ordered Al₀.₂₅Ga₀.₇₅Sb [P4̄3m], -1.2% uniaxial strain along [111] by GGA-PBE → lattice constant a 6.205 angstrom, volumetric mass density 5.027 g cm⁻³, nearest-neighbor distance averaged over all atoms 2.676 angstrom, minimum distance from Sb to its nearest neighbors 2.675 angstrom, distance from antimony to the furthest atom in its first coordination sphere 2.692 angstrom, mean transverse strain ε_trans 0.268 %
GeSiO4 [Cmmm], at 2 GPa by GGA-PBE → lattice constant a 6.105 angstrom, length of lattice vector b 6.178 angstrom, lattice constant c 2.797 angstrom, volumetric mass density 5.185 g cm⁻³, nearest-neighbor distance averaged over all atoms 1.819 angstrom, minimum distance from Si to its nearest neighbors 1.807 angstrom
CrZn₂Te₃ [Imm2], at 6 GPa by GGA-PBE → lattice constant a 4.137 angstrom, length of lattice vector b 12.65 angstrom, lattice constant c 6.135 angstrom, volumetric mass density 5.853 g cm⁻³, nearest-neighbor distance averaged over all atoms 2.583 angstrom, minimum distance from Te to its nearest neighbors 2.574 angstrom
TiTaSiGe [Pmmm], +1% biaxial strain in the (001) plane by GGA-PBE → lattice constant a 3.648 angstrom, length of lattice vector b 4.711 angstrom, lattice constant c 7.504 angstrom, volumetric mass density 8.488 g cm⁻³, nearest-neighbor distance averaged over all atoms 2.602 angstrom, minimum distance from Ti to its nearest neighbors 2.585 angstrom
Sc₃InGa₂N₆ [P3m1] by GGA-PBEsol → lattice constant a 3.410 angstrom, lattice constant c 15.97 angstrom, volumetric mass density 4.885 g cm⁻³, nearest-neighbor distance averaged over all atoms 2.021 angstrom
rhombohedral BaTiO₃ by GGA-PBE → lattice constant a 5.748 angstrom, lattice constant c 7.097 angstrom, volumetric mass density 5.720 g cm⁻³, nearest-neighbor distance averaged over all atoms 2.058 angstrom, shortest interatomic distance involving Ti 1.872 angstrom [measured: a = 5.654, c = 6.954 Å (diffraction); BaTiO3 (P4mm): density = 6.08 g/cm³]
Cu₂CrF₅ [C2/c] by PBE+U → lattice constant a 10.32 angstrom, length of lattice vector b 5.499 angstrom, lattice constant c 7.532 angstrom, angle β between the conventional lattice vectors a and c 110.2 deg
Nb4VN5 [I4/m] by GGA-PBEsol → lattice constant a 6.860 angstrom, lattice constant c 4.316 angstrom, volumetric mass density 8.053 g cm⁻³, nearest-neighbor distance averaged over all atoms 2.118 angstrom
HfSnSe₂Te₂ [Pm] by r2SCAN+D3(BJ) → lattice constant a 6.617 angstrom, length of lattice vector b 3.830 angstrom, lattice constant c 6.985 angstrom, volumetric mass density 6.664 g cm⁻³, nearest-neighbor distance averaged over all atoms 2.732 angstrom, angle β between the conventional lattice vectors a and c 90.53 deg
CuZr [Cmcm], +3% biaxial strain in the (100) plane by r2SCAN meta-GGA → lattice constant a 3.132 angstrom, length of lattice vector b 10.77 angstrom, lattice constant c 4.237 angstrom, volumetric mass density 7.190 g cm⁻³, nearest-neighbor distance averaged over all atoms 2.685 angstrom, minimum distance from Cu to its nearest neighbors 2.593 angstrom [measured: unstrained CuZr (amorphous): density = 7.3 g/cm³]
HfTaO₄ [R3̄m], -0.5% uniaxial strain along [0001] by GGA-PBE → lattice constant a 3.555 angstrom, lattice constant c 17.56 angstrom, volumetric mass density 10.98 g cm⁻³, nearest-neighbor distance averaged over all atoms 2.176 angstrom, minimum distance from Ta to its nearest neighbors 2.173 angstrom, distance from tantalum to the furthest atom in its first coordination sphere 2.175 angstrom
B2 ScRu [Pm3̄m] by GGA-PBEsol → lattice constant a 3.169 angstrom, volumetric mass density 7.617 g cm⁻³, nearest-neighbor distance averaged over all atoms 2.745 angstrom [measured: a = 3.203 Å (CsCl type), density = 7.4 g/cm³ (B2)]
orthorhombic CrVO4 [Cmcm] by GGA-PBE → lattice constant a 5.589 angstrom, length of lattice vector b 8.359 angstrom, lattice constant c 6.101 angstrom, volumetric mass density 3.891 g cm⁻³, nearest-neighbor distance averaged over all atoms 1.765 angstrom [measured: a = 5.568, b = 8.208, c = 5.977 Å (orthorhombic CrVO4-type (phase III), 300 K, powder XRD, on the paper's own axes)]
Sb2B3N5 [R3m] by GGA-PBEsol → lattice constant a 2.838 angstrom, lattice constant c 40.62 angstrom, volumetric mass density 6.084 g cm⁻³, nearest-neighbor distance averaged over all atoms 1.723 angstrom
Zr₈Mo₄CN₃ [P3̄m1] by r2SCAN meta-GGA → lattice constant a 3.185 angstrom, lattice constant c 29.27 angstrom, volumetric mass density 7.538 g cm⁻³, nearest-neighbor distance averaged over all atoms 2.448 angstrom
CsMnSnO₄ [Pna2₁] by PBE+U → lattice constant a 9.297 angstrom, length of lattice vector b 10.52 angstrom, lattice constant c 5.949 angstrom
Ni4SiGe3 [Pm] by GGA-PBEsol → lattice constant a 5.249 angstrom, length of lattice vector b 3.433 angstrom, lattice constant c 5.679 angstrom, volumetric mass density 7.799 g cm⁻³, nearest-neighbor distance averaged over all atoms 2.309 angstrom, angle β between the conventional lattice vectors a and c 90.04 deg
Sr₂N [R3̄m] by GGA-PBEsol → lattice constant a 3.798 angstrom, lattice constant c 20.66 angstrom, volumetric mass density 3.652 g cm⁻³, nearest-neighbor distance averaged over all atoms 2.582 angstrom, minimum distance from N to its nearest neighbors 2.582 angstrom, distance from nitrogen to the furthest atom in its first coordination sphere 2.582 angstrom [measured: a = 3.85 Å, density = 3.547 g/cm³ (X-ray)]
Pb₃Cr₂O₆ [R3̄c] by PBE+U → lattice constant a 10.23 angstrom, lattice constant c 10.81 angstrom
ZnS [P6₃mc], at 12 GPa by GGA-PBEsol → lattice constant a 3.637 angstrom, lattice constant c 11.95 angstrom, volumetric mass density 4.731 g cm⁻³, nearest-neighbor distance averaged over all atoms 2.230 angstrom [measured: ZnS (4H, P63mc) at ambient pressure: a = 3.814, c = 12.46 Å; ZnS (wurtzite 2H, P63mc) at ambient pressure: density = 4.09 g/cm³ (X-ray density)]
BiSbS3, sheet by GGA-PBE → lattice constant a 3.992 angstrom, nearest-neighbor distance averaged over all atoms 2.758 angstrom, out-of-plane distance between the outermost atoms 6.581 angstrom, minimum distance from Sb to its nearest neighbors 2.693 angstrom, distance from antimony to the furthest atom in its first coordination sphere 2.924 angstrom
Ni₂CuSn [F4̄3m] by GGA-PBE → lattice constant a 6.005 angstrom, volumetric mass density 9.193 g cm⁻³, nearest-neighbor distance averaged over all atoms 2.600 angstrom, minimum distance from Ni to its nearest neighbors 2.600 angstrom, distance from nickel to the furthest atom in its first coordination sphere 2.600 angstrom
V₂SeO₄F₂ [Imma] by PBE+U → lattice constant a 8.023 angstrom, length of lattice vector b 11.54 angstrom, lattice constant c 5.670 angstrom
TiVGeSi3 [C2], +0.8% uniaxial strain along [001] by GGA-PBE → lattice constant a 4.761 angstrom, length of lattice vector b 8.229 angstrom, lattice constant c 4.919 angstrom, volumetric mass density 5.056 g cm⁻³, nearest-neighbor distance averaged over all atoms 2.537 angstrom, minimum distance from Ti to its nearest neighbors 2.550 angstrom
PdNi₃GeSi₃ [Pm], -2% uniaxial strain along [010] by GGA-PBE → lattice constant a 5.424 angstrom, length of lattice vector b 3.326 angstrom, lattice constant c 5.903 angstrom, volumetric mass density 6.851 g cm⁻³, nearest-neighbor distance averaged over all atoms 2.345 angstrom, minimum distance from Si to its nearest neighbors 2.261 angstrom
CuCrO₂ [C2/m], at 10 GPa by GGA-PBEsol → lattice constant a 4.716 angstrom, length of lattice vector b 2.884 angstrom, lattice constant c 5.954 angstrom, volumetric mass density 6.233 g cm⁻³, nearest-neighbor distance averaged over all atoms 1.850 angstrom, minimum distance from Cu to its nearest neighbors 1.820 angstrom
Ruddlesden-Popper Sr₂ZrO₄ [I4/mmm], +1% uniaxial strain along [110] by r2SCAN meta-GGA → lattice constant a 4.136 angstrom, lattice constant c 12.76 angstrom, volumetric mass density 5.030 g cm⁻³, nearest-neighbor distance averaged over all atoms 2.173 angstrom, minimum distance from Sr to its nearest neighbors 2.399 angstrom, distance from strontium to the furthest atom in its first coordination sphere 2.399 angstrom
InGa3N4 [P-4m2] by GGA-PBEsol → lattice constant a 3.255 angstrom, lattice constant c 9.292 angstrom, volumetric mass density 6.409 g cm⁻³, nearest-neighbor distance averaged over all atoms 1.979 angstrom, minimum distance from N to its nearest neighbors 1.954 angstrom, distance from nitrogen to the furthest atom in its first coordination sphere 2.130 angstrom
MgSc₇ [P6̄m2], -1.2% biaxial strain in the (0001) plane by DFT-LDA → lattice constant a 6.332 angstrom, lattice constant c 5.063 angstrom, volumetric mass density 3.202 g cm⁻³, nearest-neighbor distance averaged over all atoms 3.117 angstrom, minimum distance from Mg to its nearest neighbors 3.132 angstrom, distance from magnesium to the furthest atom in its first coordination sphere 3.166 angstrom
Al2PAs [R3m], +1.2% biaxial strain in the (0001) plane by GGA-PBEsol → lattice constant a 3.989 angstrom, lattice constant c 19.19 angstrom, volumetric mass density 3.012 g cm⁻³, nearest-neighbor distance averaged over all atoms 2.403 angstrom, minimum distance from Al to its nearest neighbors 2.372 angstrom, distance from aluminum to the furthest atom in its first coordination sphere 2.459 angstrom
ordered Mg₀.₂Zn₀.₈O [P3m1], P3m1 order with 20% unlike pairs by GGA-PBEsol → lattice constant a 3.248 angstrom, lattice constant c 25.95 angstrom, volumetric mass density 5.124 g cm⁻³, nearest-neighbor distance averaged over all atoms 1.973 angstrom
WVSe₂Te₂ [P6̄m2], spins alternating (0001) planes by rev-vdW-DF2 → lattice constant a 3.438 angstrom, lattice constant c 13.19 angstrom, volumetric mass density 7.968 g cm⁻³, nearest-neighbor distance averaged over all atoms 2.623 angstrom